Relaxed structures from a DFT study of Co on Y's site in Y3Al5O12 (Ia-3d)

They can include metastable forms and reference structures, such as a clean host or a free molecule. Learned potentials proposed many of the starting structures, and made any amorphous part.

A periodic cell (Al20CoO48Y11, atomic moments summing to 3.9 μB), relaxed in r2SCAN with forces of up to 0.15 eV/Å left:
80
Lattice="6.0052 6.0052 -6.0052 6.0052 6.0052 6.0052 6.0052 -6.0052 -6.0052" pbc="T T T"
O 11.778 0.619 -10.199
Al 10.599 0.009 -9.038
Al 9.027 2.982 -9.013
O 13.234 2.33 -8.582
O 9.421 1.194 -8.422
Al 12.002 2.993 -7.488
O 8.43 3.337 -7.238
O 7.785 -0.379 -6.62
O 6.606 -4.207 -6.402
O 11.39 1.792 -6.353
O 12.616 4.215 -6.369
Al 9.001 -1.514 -6.015
Al 12.016 0.014 -5.997
Y 9.001 1.488 -6.007
Al 9.019 4.493 -6.033
Y 15.029 4.514 -6
Al 6.053 5.988 -5.99
O 6.59 1.774 -5.67
O 7.803 5.62 -5.537
O 10.238 -0.386 -5.443
O 13.801 6.369 -5.399
O 8.386 -2.636 -4.789
O 14.414 2.651 -4.79
O 9.603 3.374 -4.796
Y 6.027 -3.039 -4.511
Al 5.991 2.981 -4.519
Y 11.998 3.021 -4.499
O 6.369 -0.606 -4.227
O 12.38 0.605 -4.216
O 11.603 5.402 -4.212
O 8.665 1.184 -3.625
O 15.436 4.798 -3.598
O 9.271 7.208 -3.587
O 4.774 2.378 -3.383
O 7.204 3.476 -3.383
O 13.232 8.394 -3.382
Y 4.506 -0.002 -2.999
Al 7.507 -0.006 -3.017
Y 10.508 -0.012 -3.003
Al 3.013 3.001 -3
Al 8.95 3.011 -3.033
Al 10.439 6.015 -3.018
Y 13.521 6.002 -3.003
Al 9.001 8.994 -2.998
Co 7.543 6.197 -2.68
O 4.816 -2.411 -2.644
O 10.762 2.473 -2.639
O 13.231 3.617 -2.64
O 8.628 -1.232 -2.403
O 2.629 1.211 -2.401
O 9.164 4.909 -2.423
O 6.389 0.609 -1.794
O 5.81 5.49 -1.838
O 11.605 6.587 -1.808
Y 6.032 2.995 -1.534
Al 12.004 3.019 -1.508
Y 12.019 9.011 -1.513
O 8.42 2.64 -1.212
O 3.627 3.375 -1.22
O 9.629 8.646 -1.216
O 4.241 -0.383 -0.626
O 10.243 0.37 -0.586
O 7.79 6.426 -0.605
O 11.377 4.222 -0.379
Al 6.002 -0.001 -0.005
Y 2.973 1.463 0.012
Al 9.016 1.498 -0.002
Y 8.992 4.503 0.012
Al 11.994 5.998 -0.014
Al 9.031 7.531 0.009
O 5.398 1.779 0.368
O 6.614 4.224 0.359
O 11.402 10.216 0.365
O 10.208 6.368 0.604
O 9.623 2.625 1.215
Al 6.01 2.995 1.487
O 8.642 4.781 2.396
O 4.78 3.581 2.615
Al 7.508 5.997 3.009
O 6.351 5.379 4.19

A periodic cell (Al20CoO48Y11, charge +2, atomic moments summing to 1.9 μB), relaxed in r2SCAN with forces of up to 0.17 eV/Å left:
80
Lattice="6.0052 6.0052 -6.0052 6.0052 6.0052 6.0052 6.0052 -6.0052 -6.0052" pbc="T T T"
O 11.965 0.688 -10.01
Al 10.594 0.027 -9.029
O 13.222 2.387 -8.517
O 9.424 1.2 -8.433
Al 11.928 3.039 -7.449
O 8.434 3.33 -7.247
O 7.78 -0.387 -6.622
O 6.601 -4.231 -6.374
O 11.386 1.774 -6.369
O 12.6 4.227 -6.352
Al 8.996 -1.523 -6.01
Al 11.998 0.01 -5.985
Y 8.992 1.482 -6.026
Al 9.046 4.457 -6.03
Y 15.024 4.519 -5.978
Al 11.986 6.004 -5.988
O 6.574 1.768 -5.69
O 7.791 5.577 -5.575
O 10.234 -0.391 -5.439
O 13.784 6.36 -5.381
O 8.404 -2.664 -4.772
O 14.432 2.646 -4.792
O 9.642 3.343 -4.797
Al 5.96 2.972 -4.568
Y 6.025 -2.961 -4.524
Y 12.015 3.01 -4.499
O 12.412 0.599 -4.261
O 6.365 -0.601 -4.234
O 11.55 5.429 -4.203
O 8.628 1.211 -3.619
O 15.465 4.811 -3.604
O 4.805 2.391 -3.378
O 7.277 3.411 -3.447
O 9.046 7.126 -3.418
O 13.235 8.4 -3.398
Al 9.023 -2.959 -2.982
Y 4.49 -0.007 -3.014
Al 7.481 0.005 -3.007
Y 10.516 -0.005 -3.025
Al 3.02 3.017 -3.003
Al 9.057 2.991 -3.002
Al 10.379 5.949 -2.973
Y 13.493 6.005 -3.011
O 4.808 -2.387 -2.653
O 10.809 2.361 -2.637
O 13.234 3.62 -2.646
Co 7.372 6.509 -2.623
O 8.618 -1.208 -2.405
O 2.627 1.222 -2.399
O 9.291 4.721 -2.349
O 5.869 5.53 -1.857
O 6.364 0.605 -1.783
O 11.568 6.6 -1.816
Y 6.041 2.932 -1.506
Al 12.02 2.994 -1.511
Y 12.028 9.003 -1.538
O 8.403 2.577 -1.216
O 3.643 3.382 -1.225
O 9.644 8.688 -1.222
O 7.801 6.497 -0.754
O 4.224 -0.381 -0.626
O 10.27 0.366 -0.517
O 11.397 4.204 -0.386
Al 0.065 -0.038 -0.063
Y 2.953 1.465 -0.039
Al 9.008 1.481 0.021
Y 9 4.471 -0.033
Al 11.985 5.993 -0.034
Al 9.059 7.558 -0.015
O 6.616 4.231 0.325
O 5.362 1.783 0.378
O 11.423 10.249 0.37
O 10.182 6.354 0.584
O 9.651 2.615 1.211
Al 6.017 3.002 1.475
O 8.64 4.776 2.374
O 4.772 3.553 2.599
Al 9.019 2.989 2.984
Al 7.525 6 2.974
O 6.35 5.39 4.152

A periodic cell (Al20CoO48Y11, charge +2, atomic moments summing to 3.8 μB), relaxed in r2SCAN with forces of up to 0.16 eV/Å left:
80
Lattice="6.0052 6.0052 -6.0052 6.0052 6.0052 6.0052 6.0052 -6.0052 -6.0052" pbc="T T T"
O 11.955 0.639 -9.988
Al 10.553 0.006 -9.019
O 13.217 2.504 -8.538
O 9.408 1.196 -8.433
Al 11.938 3.071 -7.454
O 8.427 3.33 -7.245
O 7.78 -0.384 -6.622
O 6.592 -4.226 -6.355
O 11.401 1.785 -6.377
O 12.601 4.242 -6.333
Al 8.997 -1.524 -6.018
Al 11.987 0.012 -5.979
Y 8.988 1.491 -6.019
Al 9.049 4.464 -6.041
Y 15.019 4.52 -5.991
Al 11.993 6.012 -5.991
O 6.584 1.771 -5.672
O 7.8 5.593 -5.603
O 10.234 -0.389 -5.45
O 13.789 6.369 -5.381
O 8.414 -2.672 -4.784
O 14.426 2.631 -4.805
O 9.634 3.356 -4.797
Y 6.035 -2.944 -4.513
Al 6.004 2.998 -4.545
Y 12.008 3.015 -4.495
O 12.417 0.599 -4.265
O 6.369 -0.606 -4.234
O 11.558 5.434 -4.205
O 8.647 1.186 -3.641
O 15.44 4.803 -3.618
O 4.81 2.395 -3.391
O 7.281 3.458 -3.404
O 9.025 7.083 -3.401
O 13.233 8.404 -3.397
Al 8.996 -2.956 -2.982
Y 4.506 0.003 -3.007
Al 7.494 0.002 -3.01
Y 10.511 -0.014 -3.027
Al 3.025 3.008 -3.014
Al 9.032 2.951 -3.017
Al 10.4 5.972 -2.982
Y 13.484 6.004 -3.013
O 4.788 -2.38 -2.65
O 10.812 2.357 -2.637
O 13.234 3.609 -2.644
Co 7.285 6.515 -2.626
O 8.645 -1.19 -2.395
O 2.629 1.22 -2.403
O 9.387 4.674 -2.333
O 6.379 0.614 -1.788
O 5.805 5.495 -1.839
O 11.576 6.606 -1.81
Y 6.048 2.937 -1.515
Al 12.018 2.989 -1.507
Y 12.029 8.999 -1.525
O 8.412 2.577 -1.209
O 3.641 3.385 -1.235
O 9.637 8.674 -1.229
O 7.802 6.453 -0.787
O 4.236 -0.381 -0.633
O 10.278 0.361 -0.51
O 11.393 4.216 -0.394
Y 2.966 1.458 -0.052
Al 9.021 1.478 0.024
Y 8.993 4.455 0.002
Al 11.991 6.003 -0.028
Al 9.05 7.542 -0.028
O 6.609 4.234 0.332
O 5.363 1.784 0.379
O 11.434 10.248 0.367
O 10.176 6.345 0.578
O 9.662 2.609 1.22
Al 6.008 3.002 1.482
O 8.645 4.78 2.372
O 4.763 3.547 2.607
Al 9.017 2.99 2.991
Al 7.526 5.999 2.973
O 6.353 5.386 4.146
Al 6.075 5.962 5.924

A periodic cell (Al20CoO48Y11, charge +4), relaxed in r2SCAN with forces of up to 0.47 eV/Å left:
80
Lattice="6.0052 6.0052 -6.0052 6.0052 6.0052 6.0052 6.0052 -6.0052 -6.0052" pbc="T T T"
O 11.979 0.627 -10.052
Al 9.013 -2.974 -8.979
Al 10.589 0.007 -9.047
Al 14.984 3.018 -8.982
O 13.167 2.379 -8.511
O 9.419 1.186 -8.449
Al 11.904 3.028 -7.453
O 8.433 3.302 -7.243
O 7.765 -0.411 -6.621
O 6.614 -4.229 -6.364
O 11.37 1.781 -6.337
O 12.591 4.215 -6.35
Al 8.987 -1.538 -5.997
Al 11.962 -0.003 -5.991
Y 8.992 1.441 -6.041
Al 9.037 4.423 -6.021
Y 14.972 4.539 -6.026
Al 11.986 5.988 -5.992
O 6.578 1.746 -5.692
O 7.777 5.554 -5.615
O 10.222 -0.41 -5.413
O 13.77 6.39 -5.416
O 8.388 -2.679 -4.766
O 14.479 2.644 -4.796
Al 5.596 2.788 -4.763
O 9.535 3.304 -4.74
Y 6.029 -2.996 -4.505
Y 12.087 2.975 -4.504
O 12.436 0.579 -4.284
O 6.342 -0.624 -4.237
O 11.555 5.409 -4.216
O 8.607 1.183 -3.608
O 15.456 4.793 -3.622
O 9.027 7.112 -3.407
O 13.235 8.385 -3.404
O 4.867 2.411 -3.292
Y 10.518 -0.103 -3.057
Y 4.493 -0.06 -2.963
Al 7.471 -0.031 -3.008
Al 9.224 2.759 -2.993
O 7.864 4.822 -2.966
Y 13.511 5.988 -3.02
Al 10.43 6.064 -3.047
Al 15.022 8.965 -3.016
O 4.775 -2.396 -2.655
O 10.897 2.306 -2.642
O 13.252 3.618 -2.638
O 9.247 4.662 -2.556
Co 7.335 6.488 -2.618
O 8.613 -1.235 -2.408
O 2.649 1.219 -2.401
O 6.367 0.608 -1.777
O 5.791 5.544 -1.819
O 11.561 6.584 -1.817
Y 12.071 9.02 -1.579
Al 12.055 2.994 -1.496
Y 6.006 2.935 -1.44
O 8.419 2.635 -1.3
O 3.642 3.373 -1.211
O 9.659 8.678 -1.226
O 7.846 6.438 -0.808
O 4.218 -0.412 -0.607
O 10.256 0.365 -0.547
O 11.32 4.206 -0.428
Al 9.025 7.55 -0.053
Y 2.939 1.464 -0.038
Al 9.003 1.49 -0.024
Al 11.984 5.956 -0.046
Y 8.97 4.485 0.115
O 6.618 4.213 0.341
O 5.347 1.778 0.38
O 11.396 10.234 0.358
O 10.192 6.414 0.616
O 9.625 2.61 1.191
Al 6.006 2.99 1.488
O 8.635 4.765 2.38
O 4.763 3.536 2.609
Al 7.529 6.01 2.978
O 6.364 5.38 4.157
Al 6.045 5.978 5.945

A periodic cell (Al20CoO48Y11, charge +4, atomic moments summing to 3.6 μB), relaxed in r2SCAN with forces of up to 0.15 eV/Å left:
80
Lattice="6.0052 6.0052 -6.0052 6.0052 6.0052 6.0052 6.0052 -6.0052 -6.0052" pbc="T T T"
O 11.995 0.618 -10.074
Al 10.631 0.006 -9.041
O 13.203 2.371 -8.514
O 9.457 1.188 -8.435
Al 11.923 3.027 -7.436
O 8.465 3.317 -7.234
O 7.789 -0.371 -6.636
O 6.602 -4.221 -6.363
O 11.377 1.764 -6.347
O 12.573 4.225 -6.317
Al 9.131 4.443 -6.074
Al 9.002 -1.504 -6
Al 11.985 -0.004 -5.97
Y 8.995 1.48 -6.023
Y 15.003 4.515 -5.984
O 6.543 1.737 -5.745
O 7.749 5.522 -5.726
O 10.22 -0.37 -5.407
O 13.758 6.356 -5.353
O 8.411 -2.653 -4.773
O 14.443 2.636 -4.795
O 9.705 3.436 -4.753
Al 5.906 2.906 -4.599
Y 6.023 -2.958 -4.519
Y 12.085 2.927 -4.48
O 6.37 -0.596 -4.245
O 12.405 0.576 -4.222
O 11.425 5.388 -4.211
O 8.597 1.254 -3.641
O 15.476 4.809 -3.607
O 7.313 3.24 -3.528
O 8.992 7.116 -3.476
O 4.792 2.377 -3.367
O 13.252 8.402 -3.381
Al 3.034 -3.014 -3.023
Al 9.017 -2.944 -2.998
Y 4.503 0.002 -3.032
Al 7.476 0.003 -3.015
Y 10.515 0.005 -2.989
Al 3.035 3.025 -3.001
Al 9.087 3.005 -2.95
Al 10.275 5.958 -2.958
Y 13.571 6.008 -2.991
O 4.814 -2.374 -2.639
O 10.813 2.381 -2.625
O 13.249 3.637 -2.646
Co 7.394 6.492 -2.59
O 8.625 -1.192 -2.412
O 2.632 1.238 -2.39
O 9.135 4.774 -2.352
O 5.9 5.509 -1.862
O 11.552 6.579 -1.911
O 6.378 0.615 -1.787
Y 6.055 2.935 -1.507
Al 12.037 3.009 -1.503
Y 12.038 9.023 -1.539
O 9.648 8.679 -1.251
O 8.409 2.588 -1.203
O 3.655 3.401 -1.216
O 7.787 6.508 -0.733
O 4.235 -0.336 -0.617
O 10.233 0.365 -0.526
O 11.388 4.217 -0.398
Y 2.965 1.525 -0.078
Al 5.998 0.023 -0.031
Al 11.982 0.014 0.012
Al 8.989 1.488 0.043
Y 8.979 4.474 0.005
Al 11.995 5.959 -0.032
Al 9.063 7.56 -0.031
O 6.61 4.239 0.333
O 5.38 1.785 0.391
O 11.407 10.238 0.389
O 10.196 6.359 0.551
O 9.658 2.613 1.224
Al 6.029 3.011 1.49
O 8.651 4.783 2.39
O 4.788 3.591 2.614
Al 7.548 6.007 2.995
O 6.414 5.402 4.235

A periodic cell (Al20CoO48Y11, charge -2), relaxed in r2SCAN with forces of up to 0.26 eV/Å left:
80
Lattice="6.0052 6.0052 -6.0052 6.0052 6.0052 6.0052 6.0052 -6.0052 -6.0052" pbc="T T T"
O 11.637 0.625 -10.242
Al 9.004 -2.993 -9.004
Al 10.591 -0.014 -8.97
O 13.262 2.394 -8.635
O 9.405 1.22 -8.415
Al 12.026 2.98 -7.516
O 8.412 3.374 -7.208
O 7.812 -0.345 -6.632
O 6.575 -4.229 -6.458
O 11.398 1.794 -6.374
O 12.607 4.208 -6.375
Al 9.036 -1.47 -6.022
Y 9.021 1.508 -6.001
Al 8.992 4.516 -5.981
Y 15.013 4.509 -5.995
O 6.604 1.784 -5.668
O 10.228 -0.349 -5.366
O 7.756 5.634 -5.393
O 13.791 6.366 -5.388
O 8.439 -2.548 -4.777
O 14.415 2.669 -4.784
O 9.619 3.375 -4.794
Y 6.057 -3.03 -4.532
Al 6.003 2.98 -4.505
Y 11.996 3.002 -4.507
O 6.386 -0.578 -4.219
O 12.35 0.617 -4.181
O 11.612 5.415 -4.222
Co 7.507 6.767 -3.762
O 8.668 1.18 -3.618
O 15.4 4.811 -3.598
O 9.383 7.242 -3.627
O 4.764 2.398 -3.379
O 7.228 3.417 -3.38
O 13.231 8.392 -3.363
Al 3.027 -3 -3.012
Y 4.498 0.003 -3.006
Al 7.513 0.001 -2.997
Y 10.51 0.005 -3.005
Al 8.982 3.025 -2.993
Al 10.427 5.97 -2.986
Y 13.511 6.017 -3.01
O 10.791 2.366 -2.651
O 13.207 3.633 -2.655
O 4.814 -2.405 -2.639
O 8.639 -1.219 -2.37
O 2.62 1.22 -2.42
O 9.472 4.69 -2.326
O 6.364 0.575 -1.786
O 11.623 6.604 -1.806
O 5.542 5.331 -1.686
Al 11.982 3.022 -1.529
Y 6.031 3.093 -1.532
Y 12.013 9 -1.503
O 8.386 2.596 -1.203
O 3.561 3.367 -1.22
O 9.622 8.642 -1.198
O 4.194 -0.362 -0.597
O 10.212 0.36 -0.586
O 11.453 4.226 -0.363
O 7.786 6.385 -0.412
Y 8.987 4.535 -0.085
Al 5.98 0.012 -0.001
Al 11.996 -0.003 -0.004
Y 2.948 1.528 0.03
Al 9.002 1.503 0.019
Al 6.031 5.998 -0.02
Al 12.014 6.004 -0.008
Al 9.011 7.51 0.025
O 5.41 1.798 0.35
O 6.627 4.206 0.406
O 11.397 10.207 0.369
O 10.25 6.386 0.607
O 9.601 2.651 1.208
Al 6.012 2.986 1.5
O 8.646 4.789 2.432
O 4.801 3.59 2.643
Al 3.017 3.008 3.008
Al 7.5 6.002 3.004
O 6.373 5.374 4.224

A periodic cell (Al20CoO48Y11, charge -2, atomic moments summing to 2 μB), relaxed in r2SCAN with forces of up to 0.20 eV/Å left:
80
Lattice="6.0052 6.0052 -6.0052 6.0052 6.0052 6.0052 6.0052 -6.0052 -6.0052" pbc="T T T"
O 11.547 0.672 -10.33
Al 10.615 0.005 -9.025
O 13.23 2.48 -8.609
O 9.404 1.204 -8.426
Al 11.999 3.016 -7.502
O 8.41 3.336 -7.239
O 7.797 -0.375 -6.625
O 6.619 -4.213 -6.419
O 11.38 1.805 -6.37
O 12.611 4.221 -6.358
Al 9.006 -1.516 -6.019
Al 12.003 0.003 -6.015
Y 9.013 1.491 -6.018
Al 9.002 4.492 -6.032
Y 15.029 4.516 -6.002
Al 6.023 5.998 -5.985
O 6.595 1.772 -5.685
O 7.78 5.62 -5.577
O 10.222 -0.384 -5.42
O 13.81 6.37 -5.394
O 8.389 -2.627 -4.798
O 14.421 2.672 -4.782
O 9.621 3.364 -4.818
Y 6.017 -3.093 -4.494
Al 5.998 2.97 -4.524
Y 11.996 3.007 -4.501
O 6.375 -0.586 -4.225
O 12.343 0.619 -4.197
O 11.629 5.412 -4.224
O 8.675 1.177 -3.638
O 15.415 4.794 -3.583
O 9.379 7.242 -3.625
O 4.77 2.383 -3.389
O 7.229 3.401 -3.406
O 13.219 8.387 -3.381
Y 4.497 0.002 -3.008
Al 7.514 -0.003 -3.015
Y 10.506 -0.009 -3.003
Al 3.012 3.006 -2.994
Al 8.982 3.013 -3.025
Al 10.445 5.989 -3.011
Y 13.524 5.999 -3.01
Al 8.99 8.986 -3.004
O 4.783 -2.398 -2.641
O 10.793 2.4 -2.641
O 13.219 3.621 -2.643
Co 7.771 6.265 -2.511
O 8.646 -1.215 -2.398
O 2.62 1.214 -2.417
O 9.401 4.728 -2.381
O 6.383 0.582 -1.798
O 5.679 5.402 -1.769
O 11.626 6.583 -1.806
Y 6.042 3.083 -1.555
Al 12.001 3.014 -1.508
Y 12.003 9.008 -1.52
O 8.393 2.606 -1.218
O 3.594 3.35 -1.213
O 9.628 8.651 -1.204
O 4.233 -0.387 -0.619
O 10.212 0.366 -0.645
O 11.419 4.208 -0.353
O 7.76 6.432 -0.421
Y 8.979 4.533 -0.081
Al 6.001 0.008 -0.011
Al 9.02 1.503 0.001
Al 12.004 5.988 -0.013
Al 9.026 7.53 0.023
Y 2.973 1.456 0.05
O 5.416 1.788 0.337
O 6.613 4.215 0.384
O 11.391 10.203 0.363
O 10.234 6.378 0.594
O 9.578 2.672 1.195
Al 6 2.986 1.484
O 8.629 4.792 2.415
O 4.785 3.593 2.615
Al 9.012 2.999 2.983
Al 7.49 6.003 3.002
O 6.34 5.369 4.187

A periodic cell (Al20CoO48Y11, charge -4), relaxed in r2SCAN with forces of up to 0.16 eV/Å left:
80
Lattice="6.0052 6.0052 -6.0052 6.0052 6.0052 6.0052 6.0052 -6.0052 -6.0052" pbc="T T T"
O 11.494 0.755 -10.389
Al 10.633 -0.036 -9.079
O 13.232 2.594 -8.635
O 9.395 1.222 -8.486
O 11.5 -0.337 -7.611
Al 12.02 3.035 -7.495
O 8.431 3.343 -7.215
O 7.829 -0.323 -6.614
O 6.659 -4.19 -6.418
O 12.638 4.254 -6.355
O 11.401 1.885 -6.308
Al 9.045 -1.477 -6.022
Al 12.046 0.062 -5.969
Y 9.044 1.521 -5.993
Al 9.031 4.505 -6.013
Y 15.029 4.532 -6.024
O 6.541 1.824 -5.658
O 7.796 5.634 -5.589
O 13.836 6.403 -5.392
O 10.229 -0.353 -5.347
O 8.415 -2.589 -4.809
O 14.432 2.682 -4.784
O 9.744 3.399 -4.826
Y 6.024 -3.055 -4.481
Al 5.973 3.133 -4.47
Y 12.041 3.053 -4.496
O 6.406 -0.556 -4.224
O 12.373 0.654 -4.171
O 11.656 5.44 -4.214
O 9.46 7.303 -3.67
O 8.741 1.157 -3.648
O 7.47 3.311 -3.616
O 15.366 4.803 -3.624
O 4.762 2.316 -3.433
O 13.22 8.416 -3.365
Y 4.521 0.015 -3.025
Al 7.553 0.009 -3.014
Y 10.53 -0.028 -3.004
Al 3.037 3.021 -2.999
Al 9.114 3.003 -3.01
Al 10.434 6.026 -3.018
Y 13.539 6.037 -3.004
Al 8.988 8.969 -3.003
Co 6.768 4.87 -2.798
O 4.784 -2.386 -2.625
O 10.863 2.385 -2.635
O 13.248 3.65 -2.629
O 8.678 -1.199 -2.379
O 2.638 1.236 -2.415
O 9.517 4.709 -2.365
O 6.415 0.564 -1.794
O 11.637 6.607 -1.805
Y 6.061 3.017 -1.571
Al 12.043 3.041 -1.498
Y 12.013 8.996 -1.495
O 8.463 2.564 -1.255
O 3.598 3.379 -1.223
O 9.625 8.635 -1.202
O 10.23 0.388 -0.666
O 4.251 -0.366 -0.612
O 7.782 6.446 -0.393
O 11.479 4.229 -0.346
Y 8.897 4.544 -0.173
Al 0.029 0.028 0.005
Al 6.023 0.031 0.003
Al 9.06 1.521 0.01
Al 12.007 6.028 -0.001
Al 9.036 7.525 0.037
Y 3.009 1.487 0.078
O 11.355 10.247 0.282
O 5.419 1.777 0.39
O 6.603 4.239 0.427
O 10.233 6.351 0.587
O 9.57 2.728 1.181
Al 5.996 3.002 1.498
O 8.642 4.809 2.451
O 4.797 3.622 2.644
Al 9.022 3.012 2.978
Al 7.516 6.024 3.015
O 6.372 5.392 4.192

A periodic cell (Al20CoO48Y11, charge -3, atomic moments summing to 1.1 μB), relaxed in r2SCAN with forces of up to 0.26 eV/Å left:
80
Lattice="6.0052 6.0052 -6.0052 6.0052 6.0052 6.0052 6.0052 -6.0052 -6.0052" pbc="T T T"
O 11.537 0.588 -10.311
Al 9.001 -3.005 -8.994
Al 10.581 -0.026 -8.992
O 13.293 2.553 -8.55
O 9.402 1.208 -8.427
Al 12.016 3.035 -7.494
O 8.425 3.338 -7.242
O 7.818 -0.345 -6.63
O 6.564 -4.243 -6.499
O 11.402 1.812 -6.376
O 12.596 4.243 -6.336
Al 9.046 -1.474 -6.03
Al 6.014 -0.01 -5.999
Y 9.024 1.503 -6.01
Al 9.004 4.495 -6.034
Y 15.02 4.513 -5.997
O 6.613 1.791 -5.666
O 7.727 5.55 -5.551
O 10.239 -0.34 -5.389
O 13.803 6.373 -5.385
O 8.452 -2.505 -4.761
O 14.408 2.669 -4.789
O 9.618 3.377 -4.811
Y 6.114 -3.11 -4.505
Al 6.002 2.989 -4.51
Y 11.995 3.01 -4.5
O 6.391 -0.551 -4.212
O 12.352 0.632 -4.197
O 11.619 5.428 -4.207
Co 7.507 6.734 -3.729
O 8.669 1.198 -3.632
O 15.382 4.789 -3.59
O 9.482 7.311 -3.588
O 4.767 2.398 -3.385
O 7.221 3.427 -3.378
O 13.223 8.391 -3.369
Al 3.03 -3.009 -3.026
Al 9.025 -2.98 -2.989
Y 4.502 -0.003 -2.998
Al 7.524 0.013 -2.997
Y 10.511 0.016 -3.014
Al 8.98 3.045 -3.004
Al 10.44 5.993 -2.973
Y 13.511 6.012 -3.004
O 10.783 2.39 -2.658
O 13.203 3.632 -2.653
O 4.798 -2.399 -2.63
O 8.67 -1.177 -2.357
O 2.618 1.214 -2.446
O 9.468 4.71 -2.33
O 6.378 0.583 -1.783
O 11.642 6.597 -1.782
O 5.547 5.336 -1.704
Al 11.975 3.031 -1.524
Y 6.011 3.084 -1.528
Y 12.007 9.002 -1.509
O 8.39 2.606 -1.209
O 3.564 3.358 -1.216
O 9.65 8.656 -1.183
O 4.213 -0.37 -0.602
O 10.202 0.365 -0.631
O 11.451 4.224 -0.351
O 7.795 6.386 -0.421
Y 9.007 4.537 -0.078
Al 5.979 0.027 0.009
Al 11.996 -0.01 -0.021
Al 9.01 1.505 0.009
Al 6.036 6.01 -0.038
Al 9.014 7.518 0.018
Y 2.896 1.5 0.111
O 5.433 1.805 0.35
O 6.626 4.216 0.4
O 11.37 10.194 0.356
O 10.249 6.394 0.609
O 9.581 2.655 1.202
Al 6.005 2.997 1.5
O 8.635 4.788 2.423
O 4.813 3.638 2.64
Al 7.492 6.003 2.994
O 6.346 5.362 4.183

A periodic cell (Al20CoO48Y11, charge -1, atomic moments summing to 2.9 μB), relaxed in r2SCAN with forces of up to 0.16 eV/Å left:
80
Lattice="6.0052 6.0052 -6.0052 6.0052 6.0052 6.0052 6.0052 -6.0052 -6.0052" pbc="T T T"
O 11.703 0.644 -10.23
Al 10.601 -0.001 -9.025
Al 9.023 2.987 -9.019
O 13.243 2.407 -8.587
O 9.413 1.195 -8.425
Al 12.007 3.003 -7.491
O 8.424 3.335 -7.239
O 7.79 -0.375 -6.622
O 6.611 -4.209 -6.404
O 11.389 1.793 -6.365
O 12.615 4.22 -6.361
Al 9.004 -1.514 -6.018
Y 9.01 1.491 -6.007
Al 9.018 4.49 -6.035
Y 15.027 4.509 -6.002
Al 6.041 5.996 -5.981
O 6.595 1.774 -5.673
O 7.797 5.619 -5.565
O 10.232 -0.387 -5.43
O 13.803 6.369 -5.392
O 8.388 -2.627 -4.792
O 14.414 2.652 -4.789
O 9.617 3.375 -4.799
Y 6.028 -3.054 -4.495
Al 5.998 2.98 -4.522
Y 11.998 3.013 -4.502
O 6.377 -0.593 -4.227
O 12.372 0.611 -4.214
O 11.609 5.409 -4.213
O 8.666 1.193 -3.628
O 15.422 4.794 -3.598
O 9.305 7.213 -3.616
O 4.775 2.383 -3.386
O 7.217 3.462 -3.393
O 13.229 8.392 -3.381
Y 4.509 -0.001 -3.003
Al 7.513 0.001 -3.014
Y 10.508 -0.005 -3.006
Al 3.012 3.002 -3
Al 8.971 3.036 -3.015
Al 10.427 6 -3.01
Y 13.518 6.003 -3.005
Al 8.997 8.987 -3.002
Co 7.529 6.22 -2.715
O 4.802 -2.407 -2.637
O 10.778 2.44 -2.635
O 13.227 3.618 -2.641
O 8.643 -1.218 -2.4
O 2.627 1.212 -2.412
O 9.279 4.829 -2.363
O 6.389 0.596 -1.792
O 5.729 5.409 -1.803
O 11.611 6.587 -1.808
Y 6.034 3.035 -1.536
Al 12.007 3.017 -1.506
Y 12.01 9.006 -1.515
O 8.406 2.619 -1.211
O 3.61 3.364 -1.219
O 9.63 8.644 -1.214
O 4.24 -0.383 -0.622
O 10.233 0.371 -0.596
O 7.78 6.423 -0.567
O 11.401 4.216 -0.365
Al 6.003 0.004 -0.004
Y 2.977 1.466 0.031
Al 9.014 1.5 0.005
Y 8.987 4.514 -0.032
Al 6.014 6.011 -0.014
Al 11.998 5.996 -0.013
Al 9.02 7.525 0.007
O 5.407 1.783 0.357
O 6.62 4.221 0.377
O 11.398 10.214 0.365
O 10.217 6.374 0.6
O 9.613 2.64 1.209
Al 6.008 2.991 1.487
O 8.64 4.784 2.408
O 4.782 3.585 2.614
Al 7.503 5.998 3.004
O 6.347 5.377 4.189
